Computed values

| Formula | Space group | System | Method | Result | lab value |
|---|---|---|---|---|---|
| yttrium scandium aluminum nitride YScAlN₃ | P3m1, no. 156 | under uniaxial strain of -0.8% in the [11̄00] direction | PBE | cell length a 3.193 angstrom; lattice parameter c 7.780 angstrom; crystallographic density Dx 4.877 g/cm3; average distance from each atom to its closest neighbor 2.210 angstrom; shortest Y–neighbor distance in the first coordination shell 2.354 angstrom; longest Y–X distance (X = first-shell neighbor) 2.364 angstrom | - |
| Li6O2ClBr | P4/mmm | -2% biaxial strain in the (001) plane | r2SCAN | cell length a 3.824 angstrom; lattice parameter c 7.923 angstrom; crystallographic density Dx 2.709 g/cm3; average distance from each atom to its closest neighbor 2.084 angstrom; shortest Li–neighbor distance in the first coordination shell 1.912 angstrom; longest Li–X distance (X = first-shell neighbor) 2.024 angstrom | - |
| ordered Ga₀.₅Al₀.₅N | P3m1, no. 156 | - | PBE | cell length a 3.166 angstrom; lattice parameter c 15.52 angstrom; crystallographic density Dx 4.612 g/cm3; average distance from each atom to its closest neighbor 1.923 angstrom; shortest Ga–neighbor distance in the first coordination shell 1.951 angstrom; longest Ga–X distance (X = first-shell neighbor) 1.982 angstrom | - |
| stannite CZTSe | - | 8 GPa | PBEsol | cell length a 5.485 angstrom; lattice parameter c 10.97 angstrom; crystallographic density Dx 6.308 g/cm3; average distance from each atom to its closest neighbor 2.343 angstrom; shortest Zn–neighbor distance in the first coordination shell 2.376 angstrom; longest Zn–X distance (X = first-shell neighbor) 2.376 angstrom | Cu2ZnSnSe4 (stannite, I-42m) at ambient pressure: density = 5.67 g/cm³ (298 K); Cu2ZnSnSe4 (I-42m) at ambient pressure: a = 5.696, c = 11.385 Å |
| ordered Cd₀.₂Zn₀.₈Se₀.₆Te₀.₄ | R3m, no. 160 | - | PBEsol | cell length a 4.156 angstrom; lattice parameter c 51.45 angstrom; crystallographic density Dx 5.605 g/cm3; average distance from each atom to its closest neighbor 2.509 angstrom | - |
| Mo4SSeTe6 | Pm | - | r2SCAN+D3(BJ) | cell length a 5.988 angstrom; b 3.457 angstrom; lattice parameter c 13.74 angstrom; crystallographic density Dx 7.360 g/cm3; average distance from each atom to its closest neighbor 2.627 angstrom; cell angle beta (conventional cell) 90.01 degrees | - |
| potassium arsenide KAs | P2₁2₁2₁, no. 19 | 3 GPa | PBEsol | cell length a 6.213 angstrom; b 6.292 angstrom; lattice parameter c 11.07 angstrom; crystallographic density Dx 3.501 g/cm3; average distance from each atom to its closest neighbor 2.788 angstrom; mean distance between the K site and its first-shell neighbors 3.267 angstrom | KAs (P212121): a = 6.425, b = 6.681, c = 11.602 Å (293 K, diffraction, on the paper's own axes) |
| tetragonal perovskite barium titanium oxide | - | 4 GPa | PBEsol | cell length a 3.943 angstrom; lattice parameter c 3.987 angstrom; crystallographic density Dx 6.247 g/cm3; average distance from each atom to its closest neighbor 2.089 angstrom; shortest Ti–neighbor distance in the first coordination shell 1.864 angstrom; longest Ti–X distance (X = first-shell neighbor) 2.124 angstrom | BaTiO3 (ferroelectric tetragonal perovskite, P4mm) at ambient pressure: a = 3.992, c = 4.036 Å (300 K); BaTiO3 (tetragonal, P4mm) at ambient pressure: density = 6.01 g/cm³ (single crystal) |
| Mn₂CrCSi | I4/mcm, no. 140 | - | PBE | cell length a 5.195 angstrom; lattice parameter c 7.944 angstrom | - |
| Ge₂SbPO | Cm, no. 8 | (100) in-plane biaxial strain of -2.25% | PBEsol | cell length a 6.384 angstrom; b 10.83 angstrom; lattice parameter c 12.18 angstrom; crystallographic density Dx 4.955 g/cm3; average distance from each atom to its closest neighbor 2.088 angstrom; shortest P–neighbor distance in the first coordination shell 2.346 angstrom | - |
| hexagonal barium titanium sulfide | P6₃/mmc, no. 194 | 1.5 GPa | PBE | cell length a 6.707 angstrom; lattice parameter c 5.790 angstrom; crystallographic density Dx 4.143 g/cm3; average distance from each atom to its closest neighbor 2.611 angstrom; shortest S–neighbor distance in the first coordination shell 2.425 angstrom; longest S–X distance (X = first-shell neighbor) 2.425 angstrom | BaTiS3 (2H-BaNiO3 type, P63/mmc) at ambient pressure: a = 6.743, c = 5.832 Å |
| AlBN₂ | P3m1, no. 156 | 2 GPa | PBEsol | cell length a 2.843 angstrom; lattice parameter c 4.660 angstrom; crystallographic density Dx 3.350 g/cm3; average distance from each atom to its closest neighbor 1.638 angstrom; shortest N–neighbor distance in the first coordination shell 1.515 angstrom; longest N–X distance (X = first-shell neighbor) 1.886 angstrom | - |